silica (SiO2) [C2/m, no. 12] / r²SCAN+rVV10 / volume per atom: 17.5 Å³/atom; vs observed: SiO2 (P3221): volume 12.56 Å³/atom (diffraction)
BaIr2Ga2 [I4/mmm, no. 139] / GGA-PBE / volume per atom: 20.9 Å³/atom
CaTc3Rh3P4 [P-6m2] / GGA-PBEsol / volume per atom: 13.9 Å³/atom
1T-Sc2CCl2 / r²SCAN+rVV10 / volume per atom: 18.0 Å³/atom
Cs2Cd3Te4 [Ibam, no. 72] / r²SCAN / volume per atom: 39.4 Å³/atom; vs observed: volume 37.08 Å³/atom (diffraction)
ordered K0.5Na1.5O [Pn-3m, no. 224] / r²SCAN / volume per atom: 16.1 Å³/atom
Th2Pt4B4C2H [Cm, no. 8], no spin / r²SCAN / volume per atom: 12.5 Å³/atom
CuPN2 [I-42d, no. 122] / r²SCAN / volume per atom: 9.6 Å³/atom
Pd3ThTe4 [Pm-3n, no. 223] / r²SCAN+rVV10 / volume per atom: 26.1 Å³/atom
ThCuP2 [P4/nmm] / r²SCAN / volume per atom: 18.4 Å³/atom
ThCuGe [P6_3/mmc, no. 194] / r²SCAN / volume per atom: 20.9 Å³/atom
Ti2BBr2 [R-3m] / rev-vdW-DF2 / volume per atom: 18.0 Å³/atom
La3Tl [Pm-3m, no. 221] / GGA-PBE / volume per atom: 32.8 Å³/atom; vs observed: volume 32.39 Å³/atom (diffraction)
Ba2NiMnO6 [P-3m1, no. 164] / r²SCAN+U / volume per atom: 13.5 Å³/atom
zirconium monochloride (ZrCl) [P-3m1, no. 164] / optB86b-vdW / volume per atom: 21.9 Å³/atom; vs observed: ZrCl (R-3m): volume 22.37 Å³/atom (diffraction)
Zr2Pb [I4/mmm, no. 139] / r²SCAN / volume per atom: 23.6 Å³/atom
La3CuGaS7 [P6_3, no. 173] / r²SCANh / volume per atom: 22.8 Å³/atom
Ca2(O2)Cl2 [C2/m] / optB86b-vdW / volume per atom: 19.3 Å³/atom
ScZrCH [P3m1, no. 156] / BEEF-vdW / volume per atom: 13.3 Å³/atom
ScZrF7 [P42nm] / r²SCAN / volume per atom: 13.9 Å³/atom
Ba2Ca2Hf2O7(O2) [P21] / r²SCAN / volume per atom: 15.0 Å³/atom
Ba3AlSnF5 [R-3m, no. 166] / LDA / volume per atom: 20.8 Å³/atom
CaPdSb [F-43m] / r²SCAN / volume per atom: 24.2 Å³/atom
KCaBi [Pnma] / r²SCAN / volume per atom: 37.9 Å³/atom